{"formula": "Ba4Te3O", "sg": "Pm-3m", "xc": "r²SCANh", "calculated energy band gap [eV]": 1.8}
{"formula": "YBO2S", "sg": "Cmc21", "xc": "DSH", "calculated energy band gap [eV]": 5.3}
{"formula": "zinc-blende CdTe", "sg": "F-43m", "case": "+3.38% shear, axes [001] and [110]", "experimental value": "unstrained CdTe (F-43m): band gap = 1.44 eV", "xc": "r²SCANh", "calculated energy band gap [eV]": 1.5}
{"formula": "AgTeF6", "sg": "Fm-3m", "case": "+2.4% biaxial strain in the (111) plane", "xc": "HISS", "calculated energy band gap [eV]": 0.0}
{"formula": "ordered RbCaAs0.5Sb0.5", "sg": "P4mm", "xc": "vdW-DF2", "calculated energy band gap [eV]": 1.2}
{"formula": "ordered FeNi2Mg0.5Hg0.5N", "sg": "I4/mmm", "xc": "r²SCAN", "calculated energy band gap [eV]": 0.0}
{"formula": "La2O3", "sg": "Pnma", "experimental value": "La2O3 (P-3m1): band gap = 6.0 eV (approximate)", "xc": "HISS", "calculated energy band gap [eV]": 4.5}
{"formula": "Al3AsSb2", "sg": "Pmm2", "case": "on the lattice of Ga3AsSb2", "xc": "TASK", "calculated energy band gap [eV]": 1.6}